Calculated properties

Compound, Symmetry, System, Method, Remark, Result, observed
YScAlN3, "P3m1, trigonal", (10-10) in-plane biaxial strain of -1.6%, DFT (PBEsol), -, c-axis length 7.577 Å; crystallographic density Dx 5.101 g/cc; average nearest-neighbor distance ⟨dNN⟩ 2.176 Å; shortest Al–X distance (X in the first shell) 2.102 Å; longest center-to-vertex distance in the Al coordination polyhedron 2.206 Å; lattice strain Δd/d0 of the (10-10) planes 1.165 %, -
NbSiC2, R3m, -0.75% uniaxial strain along [1-100], DFT (PBEsol), -, c-axis length 16.59 Å; crystallographic density Dx 4.982 g/cc; average nearest-neighbor distance ⟨dNN⟩ 1.949 Å; shortest Nb–X distance (X in the first shell) 2.038 Å; longest center-to-vertex distance in the Nb coordination polyhedron 2.158 Å; average lateral strain 0.181 %, -
KLiSnN2, P-4m2, -0.5% biaxial strain in the (100) plane, DFT (PBEsol), -, c-axis length 6.187 Å; crystallographic density Dx 3.795 g/cc; average nearest-neighbor distance ⟨dNN⟩ 2.236 Å; shortest Li–X distance (X in the first shell) 2.098 Å; longest center-to-vertex distance in the Li coordination polyhedron 2.105 Å; lattice strain Δd/d0 of the (100) planes 0.244 %, -
ordered In1.5Al0.5O3, "R3, rhombohedral", (10-10) in-plane biaxial strain of +1%, DFT-LDA, -, c-axis length 14.07 Å; crystallographic density Dx 6.810 g/cc; average nearest-neighbor distance ⟨dNN⟩ 1.985 Å; shortest O–X distance (X in the first shell) 1.903 Å; longest center-to-vertex distance in the O coordination polyhedron 2.278 Å; lattice strain Δd/d0 of the (10-10) planes -0.836 %, -
ordered Zn0.5Cd0.5O, "P4/mmm, tetragonal", (100) in-plane biaxial strain of +2.4%, DFT (r2SCAN), -, c-axis length 4.623 Å; crystallographic density Dx 7.341 g/cc; average nearest-neighbor distance ⟨dNN⟩ 2.267 Å; shortest Cd–X distance (X in the first shell) 2.267 Å; longest center-to-vertex distance in the Cd coordination polyhedron 2.312 Å; lattice strain Δd/d0 of the (100) planes -2.197 %, -
MnFe4Pd2Ni3, "P4mm, tetragonal", "ε_[100] = +0.75%, uniaxial", DFT (PBE), -, c-axis length 17.85 Å; crystallographic density Dx 8.789 g/cc; average nearest-neighbor distance ⟨dNN⟩ 2.560 Å; shortest Fe–X distance (X in the first shell) 2.510 Å; longest center-to-vertex distance in the Fe coordination polyhedron 2.690 Å; average lateral strain -0.212 %, -
MnFe2Al, "I4/mmm, tetragonal", (100) in-plane biaxial strain of +2%, DFT (PBEsol), -, c-axis length 5.701 Å; crystallographic density Dx 7.126 g/cc; average nearest-neighbor distance ⟨dNN⟩ 2.422 Å; shortest Mn–X distance (X in the first shell) 2.420 Å; longest center-to-vertex distance in the Mn coordination polyhedron 2.475 Å; lattice strain Δd/d0 of the (100) planes -1.015 %, -
CaCdMo2O8, "I-4, tetragonal", (100) in-plane biaxial strain of -1%, DFT (PBEsol), -, c-axis length 11.07 Å; crystallographic density Dx 5.302 g/cc; average nearest-neighbor distance ⟨dNN⟩ 1.872 Å; shortest Cd–X distance (X in the first shell) 2.369 Å; longest center-to-vertex distance in the Cd coordination polyhedron 2.425 Å; lattice strain Δd/d0 of the (100) planes 1.003 %, -
AlBAs2, "P-3m1, trigonal", -, PBE+D3(BJ), doubtful, c-axis length 13.88 Å, -
stannite Cu2MnSnS4, I-42m, +0.75% biaxial strain in the (100) plane, DFT (PBE), -, c-axis length 10.97 Å; crystallographic density Dx 4.285 g/cc; average nearest-neighbor distance ⟨dNN⟩ 2.352 Å; shortest Cu–X distance (X in the first shell) 2.322 Å; longest center-to-vertex distance in the Cu coordination polyhedron 2.327 Å; lattice strain Δd/d0 of the (100) planes -1.006 %, "unstrained Cu2MnSnS4 (tetragonal, I-42m): c = 10.844 Å, density = 4.38 g/cm³"
Sn5Si9, "R3m, rhombohedral", "ε_[11-20] = -2.4%, uniaxial", DFT (PBE), -, c-axis length 71.83 Å; crystallographic density Dx 3.964 g/cc; average nearest-neighbor distance ⟨dNN⟩ 2.464 Å; shortest Si–X distance (X in the first shell) 2.347 Å; longest center-to-vertex distance in the Si coordination polyhedron 2.628 Å; average lateral strain 0.537 %, -
Hf2SnSiO8, "I-4m2, tetragonal", (100) in-plane biaxial strain of +4.5%, DFT (r2SCAN), -, c-axis length 6.665 Å; crystallographic density Dx 6.930 g/cc; average nearest-neighbor distance ⟨dNN⟩ 1.851 Å; shortest Sn–X distance (X in the first shell) 1.948 Å; longest center-to-vertex distance in the Sn coordination polyhedron 1.957 Å; lattice strain Δd/d0 of the (100) planes -3.255 %, -
TiCo2Al2, I4mm, +2% uniaxial strain along [100], DFT (PBEsol), -, c-axis length 15.57 Å; crystallographic density Dx 5.832 g/cc; average nearest-neighbor distance ⟨dNN⟩ 2.470 Å; shortest Ti–X distance (X in the first shell) 2.513 Å; longest center-to-vertex distance in the Ti coordination polyhedron 2.972 Å; average lateral strain -0.719 %, -
RbLaS2, "R-3m, rhombohedral", (10-10) in-plane biaxial strain of -1.2%, DFT (r2SCAN), -, c-axis length 22.69 Å; crystallographic density Dx 3.940 g/cc; average nearest-neighbor distance ⟨dNN⟩ 3.021 Å; shortest La–X distance (X in the first shell) 2.909 Å; longest center-to-vertex distance in the La coordination polyhedron 2.925 Å; lattice strain Δd/d0 of the (10-10) planes 0.784 %, unstrained RbLaS2 (R-3m): c = 22.93 Å (X-ray diffraction)
wurtzite InSb, "P63mc, hexagonal", "ε_[1-100] = +1.5%, uniaxial", DFT (r2SCAN), -, c-axis length 7.599 Å; crystallographic density Dx 5.529 g/cc; average nearest-neighbor distance ⟨dNN⟩ 2.843 Å; shortest In–X distance (X in the first shell) 2.843 Å; longest center-to-vertex distance in the In coordination polyhedron 2.853 Å; average lateral strain -0.341 %, "InSb (P63mc): a = 4.571, c = 7.522 Å (nanostructure, X-ray diffraction); unstrained InSb (zincblende, F-43m): density = 5.7751 g/cm³ (300 K)"
WSeS, P-6m2, -1.5% uniaxial strain along [11-20], PBE+D3(BJ), -, c-axis length 25.00 Å; crystallographic density Dx 8.861 g/cc; average nearest-neighbor distance ⟨dNN⟩ 2.455 Å; shortest S–X distance (X in the first shell) 2.405 Å; longest center-to-vertex distance in the S coordination polyhedron 2.424 Å; average lateral strain 0.244 %, -
InGaAl2N4, "P-42m, tetragonal", "ε_[100] = -1%, uniaxial", DFT (PBE), -, c-axis length 4.610 Å; crystallographic density Dx 5.050 g/cc; average nearest-neighbor distance ⟨dNN⟩ 1.958 Å; shortest Ga–X distance (X in the first shell) 1.992 Å; longest center-to-vertex distance in the Ga coordination polyhedron 1.992 Å; average lateral strain 0.361 %, -
ZrV2H4, "I41/a, tetragonal", (110) in-plane biaxial strain of +3.6%, DFT (PBE), -, c-axis length 8.173 Å; crystallographic density Dx 5.371 g/cc; average nearest-neighbor distance ⟨dNN⟩ 1.859 Å; shortest H–X distance (X in the first shell) 1.816 Å; longest center-to-vertex distance in the H coordination polyhedron 2.230 Å; lattice strain Δd/d0 of the (110) planes -3.201 %, -
ordered Sn0.75Si0.25O2, "R-3, rhombohedral", (10-10) in-plane biaxial strain of +3%, DFT (PBE), -, c-axis length 9.184 Å; crystallographic density Dx 6.538 g/cc; average nearest-neighbor distance ⟨dNN⟩ 1.930 Å; shortest Si–X distance (X in the first shell) 1.828 Å; longest center-to-vertex distance in the Si coordination polyhedron 1.907 Å; lattice strain Δd/d0 of the (10-10) planes -2.119 %, -
AuInSn2, P4mm, +1.5% biaxial strain in the (001) plane, DFT (PBEsol), -, c-axis length 7.899 Å; crystallographic density Dx 9.798 g/cc; average nearest-neighbor distance ⟨dNN⟩ 3.035 Å; shortest Au–X distance (X in the first shell) 2.959 Å; longest center-to-vertex distance in the Au coordination polyhedron 3.438 Å; lattice strain Δd/d0 of the (001) planes -2.958 %, -
Mo3Ru6Ni, "P3m1, trigonal", "ε_[1-100] = +1.5%, uniaxial", DFT (PBEsol), -, c-axis length 21.47 Å; crystallographic density Dx 11.47 g/cc; average nearest-neighbor distance ⟨dNN⟩ 2.614 Å; shortest Ru–X distance (X in the first shell) 2.533 Å; longest center-to-vertex distance in the Ru coordination polyhedron 2.739 Å; average lateral strain -0.477 %, -
MgZn5O6, "P-4m2, tetragonal", "ε_[100] = +1.5%, uniaxial", DFT (PBE), -, c-axis length 13.64 Å; crystallographic density Dx 4.999 g/cc; average nearest-neighbor distance ⟨dNN⟩ 2.001 Å; shortest Zn–X distance (X in the first shell) 2.004 Å; longest center-to-vertex distance in the Zn coordination polyhedron 2.010 Å; average lateral strain -0.525 %, -
CuZnSSe, "P3m1, trigonal", (10-10) in-plane biaxial strain of -2%, DFT (PBE), -, c-axis length 6.404 Å; crystallographic density Dx 4.933 g/cc; average nearest-neighbor distance ⟨dNN⟩ 2.316 Å; shortest S–X distance (X in the first shell) 2.279 Å; longest center-to-vertex distance in the S coordination polyhedron 2.342 Å; lattice strain Δd/d0 of the (10-10) planes 2.240 %, -
zircon-type ZrSiO4, -, (100) in-plane biaxial strain of +1.5%, DFT (r2SCAN), -, c-axis length 6.086 Å; crystallographic density Dx 4.528 g/cc; average nearest-neighbor distance ⟨dNN⟩ 1.716 Å; shortest O–X distance (X in the first shell) 1.634 Å; longest center-to-vertex distance in the O coordination polyhedron 1.636 Å; lattice strain Δd/d0 of the (100) planes -0.775 %, "unstrained ZrSiO4 (zircon, I41/amd): a = 6.61, c = 6.01 Å, density = 4.68 g/cm³ (theoretical density)"